DFT results

RuO(PO4) (space group P4/n) / r²SCAN / crystallographic density Dx 4.75 g/cm³ / decomposition energy (negative if stable) 30 meV/atom / cohesive energy 5.05 eV/atom
NiMnF6 (space group R-3) / r²SCAN / crystallographic density Dx 4.14 g/cm³ / decomposition energy (negative if stable) -76 meV/atom / cohesive energy 4.17 eV/atom
trigonal CsInSn2S6 (space group P-31m) / PBE / cell volume per atom 31.8 Å3/atom
spinel HgAl2S4 / GW (G₀W₀@r2SCAN) / theoretical band gap 2.74 eV
β-NbON / PBE / E_f -1.73 eV/atom
orthorhombic Li3AuS2 (space group Ibam) / r²SCAN / crystallographic density Dx 4.56 g/cm³ / decomposition energy (negative if stable) -6 meV/atom / cohesive energy 3.52 eV/atom
weissbergite (TlSbS2) (space group P-1) / r²SCAN / incompressibility 18 GPa
rhombohedral Pd5Ag2CdSn2 (space group R-3m) / r²SCAN / shear modulus G 25 GPa / Young's modulus of elasticity 71 GPa
orthorhombic Ba7NiIn2 (space group Imm2) / r²SCAN / crystallographic density Dx 4.19 g/cm³ / decomposition energy (negative if stable) 128 meV/atom / cohesive energy 2.52 eV/atom / total DOS at the Fermi energy 0.64 per eV per atom
PdSCl (space group C2/m) / r2SCAN+rVV10 / E_f -0.54 eV/atom
monoclinic BaCaTiO4 (space group C2/m) / PBE / theoretical smallest valence-to-conduction band separation at the same k-point 3.98 eV
KF (space group Fm-3m) / HSE06 / theoretical smallest valence-to-conduction band separation at the same k-point 8.39 eV [experiment: band gap 11.0 eV]
tetragonal BaBeSe2 (space group I-42d) / HSE06 / cell volume per atom 25.0 Å3/atom
tetragonal ThMnSi3 (space group I4mm) / r²SCAN / E_f -0.45 eV/atom
MgV2O2(PO4)2 (space group C2/m) / r2SCAN+U / highest magnetic moment on any atom 0.72 μB / net magnetization 0.00 T / ferromagnetic stabilization energy relative to the lowest competing magnetic order -1 meV per magnetic atom
cubic Y6Co6Ni16Sn (space group Fm-3m), double counting: fixed, kelvin: 600 / PBEsol+DMFT at 600 K with a fixed double counting / relative DMFT spectral weight of the magnetic ions at the poorer gap edge (taken as 0 for no gap or a gap set by a wide band) 0.0 %
monoclinic NbBi2 (space group C2/m) / r²SCAN / crystallographic density Dx 11.11 g/cm³ / decomposition energy (negative if stable) 67 meV/atom / cohesive energy 3.63 eV/atom / total DOS at the Fermi energy 0.18 per eV per atom
cubic perovskite CsTaO3 / r²SCAN / cell volume per atom 13.9 Å3/atom
hexagonal CsMnI3 (space group P6_3/mmc) / r2SCAN+U / E_f -1.26 eV/atom
rhombohedral NaRuCl6 (space group R-3m) / r2SCAN with spin-orbit coupling in second variation / orbital contribution μL to the moment of the most magnetic atom in r²SCAN 0.011 μB
tetragonal Mn2SnS4 (space group I-42m) / PBEsol / crystallographic density Dx 3.89 g/cm³ [experiment: Mn2SnS4 (tetragonal): density 4.15 g/cm³ (calculated from X-ray cell)]
tetragonal LuTh2H6 (space group I4/mmm) / r2SCAN+rVV10 / incompressibility 97 GPa
monoclinic CuTe2Cl (space group P2_1/c) / r2SCAN+D4 / cell volume per atom 27.6 Å3/atom [experiment: volume 27.39 Å³/atom (diffraction)]
triclinic HgPt2I6 (space group P1) / HSE06 / theoretical smallest valence-to-conduction band separation at the same k-point 1.81 eV
Y2CuTiO6 (space group P21/c), element: Cu / PBEsol+U+V / mean U_LR 9.43 eV / linear-response inter-site V averaged over the ligands 0.84 eV / fraction of d character at the top of the valence band in PBEsol+U+V 12 %
NaCl-type GdTe / r²SCAN / incompressibility 62 GPa
monoclinic Mn2TeI2 (space group Cc) / r²SCAN / crystallographic density Dx 5.26 g/cm³ / decomposition energy (negative if stable) 95 meV/atom / cohesive energy 2.88 eV/atom
cubic Cs2TcI6 (space group Fm-3m), double counting: following, kelvin: 600 / PBEsol+DMFT at 600 K, paramagnetic / largest long-time local moment (z component, paramagnetic DMFT) 2.9 μB / largest instantaneous local magnetic moment along one axis from DMFT 3.13 μB
MgSn2F6 (space group P21/c) / r²SCAN / crystallographic density Dx 3.63 g/cm³ / decomposition energy (negative if stable) 27 meV/atom / cohesive energy 4.35 eV/atom
orthorhombic MnInO3 (space group Pnma) / r2SCAN+rVV10 / current spin polarization P (maximized over direction) 0.0 % / largest altermagnetic band splitting 0.00 eV / mean altermagnetic spin-splitting energy ⟨ΔE⟩ 0.000 eV / E(lowest non-altermagnetic order) − E(lowest altermagnetic order) -60.2 meV per magnetic atom
K2CuTaS4 (space group C2) / an optimally tuned hybrid (PBE-based) / short-range HFX fraction αSR (tuned) 29.7 % / spatial spread of the Wannier orbital on which the hybrid functional is tuned 2.17 Å²
orthorhombic ReNi2Os (space group Pmmn) / r²SCAN / E_f 0.05 eV/atom